First-principles data

GFN1-xTB (tight binding) predicts that GaAs [P42/mnm] (+3.6% biaxial strain in the (001) plane, other dimensions held) (remark: without LO-TO splitting) has a highest-frequency Γ mode without LO–TO splitting of 204 1/cm. Experiment gives unstrained GaAs (F-43m) a highest zone-centre phonon of 269 cm⁻¹ (far-infrared ellipsometry).
r2SCAN predicts that CuCdScS3 [Cm] (remark: without LO-TO splitting) has a highest-frequency Γ mode without LO–TO splitting of 374 1/cm.
r2SCAN predicts that spinel Mg2SiO4 (-2.4% biaxial strain in the (001) plane) (remark: without LO-TO splitting) has a highest-frequency Γ mode without LO–TO splitting of 863 1/cm. Measurements on unstrained Mg2SiO4 (spinel, Fd-3m) find a highest zone-centre phonon of 837 cm⁻¹ (powder, micro-Raman).
PBEsol gives AlB2N3 [P63mc] (-1% biaxial strain in the (0001) plane) (remark: without LO-TO splitting) a highest-frequency Γ mode without LO–TO splitting of 1244 1/cm.
PBEsol predicts that LaTeF [P4/nmm] (remark: without LO-TO splitting) has a highest-frequency Γ mode without LO–TO splitting of 262 1/cm.
PET-OMat-S (machine-learned potential) predicts that HfTiSn [I4mm] (remark: without LO-TO splitting) has a highest-frequency Γ mode without LO–TO splitting of 217 1/cm.
rVV10 gives GaAlSe2 [P-6m2] (on the lattice of GaAlTe2) (remark: without LO-TO splitting) a highest-frequency Γ mode without LO–TO splitting of 391 1/cm.
PBEsol predicts that Rb2TeO2F4 [I4/m] (remark: without LO-TO splitting) has a highest-frequency Γ mode without LO–TO splitting of 804 1/cm.
r2SCAN predicts that Ca2Mg3Pd2 [C2/m] (remark: without LO-TO splitting) has a highest-frequency Γ mode without LO–TO splitting of 272 1/cm.
PBEsol predicts that FeGe2 [I4/mcm] (+2.4% biaxial strain in the (110) plane) (remark: without LO-TO splitting) has a highest-frequency Γ mode without LO–TO splitting of 283 1/cm.
r2SCAN gives MnCoZn4 [P4/mmm] (-3% uniaxial strain along [100], other dimensions held) (remark: doubtful; without LO-TO splitting) a highest-frequency Γ mode without LO–TO splitting of 244 1/cm.
LDA gives CdGeN2 [R-3m] (remark: without LO-TO splitting) a highest-frequency Γ mode without LO–TO splitting of 899 1/cm.
PBEsol gives Sr2HgO2Cl2 [C2/m] (remark: without LO-TO splitting) a highest-frequency Γ mode without LO–TO splitting of 603 1/cm.
r2SCAN predicts that TlScS2 [P63/mmc] (remark: without LO-TO splitting) has a highest-frequency Γ mode without LO–TO splitting of 370 1/cm.
PBEsol predicts that In2AlSb3 [Cmc21] (remark: without LO-TO splitting) has a highest-frequency Γ mode without LO–TO splitting of 301 1/cm.
PBEsol predicts that Pt3Ag5 [R-3m] (remark: without LO-TO splitting) has a highest-frequency Γ mode without LO–TO splitting of 207 1/cm.
PBEsol gives InAl4P3Sb2 [R3m] (remark: without LO-TO splitting) a highest-frequency Γ mode without LO–TO splitting of 443 1/cm.
HSE06 predicts that ScTaAg8 [P4/m] (remark: without LO-TO splitting) has a highest-frequency Γ mode without LO–TO splitting of 210 1/cm.
r2SCAN predicts that Fe6Al3VSi2 [Cmmm] (remark: without LO-TO splitting) has a highest-frequency Γ mode without LO–TO splitting of 410 1/cm.
PET-OMAD-S (machine-learned potential) gives HfInS [P4/nmm] (remark: without LO-TO splitting) a highest-frequency Γ mode without LO–TO splitting of 284 1/cm.
PBEsol gives NbAl5 [Cm] (remark: without LO-TO splitting) a highest-frequency Γ mode without LO–TO splitting of 361 1/cm.
PET-OMat-S (machine-learned potential) predicts that W2CuRh [Pmm2] (remark: without LO-TO splitting) has a highest-frequency Γ mode without LO–TO splitting of 225 1/cm.
r2SCAN predicts that In2Ga2PSb3 [P3m1] (remark: without LO-TO splitting) has a highest-frequency Γ mode without LO–TO splitting of 328 1/cm.
PET-OMat-S (machine-learned potential) predicts that MgLu2Ag [Fm-3m] (remark: without LO-TO splitting) has a highest-frequency Γ mode without LO–TO splitting of 227 1/cm.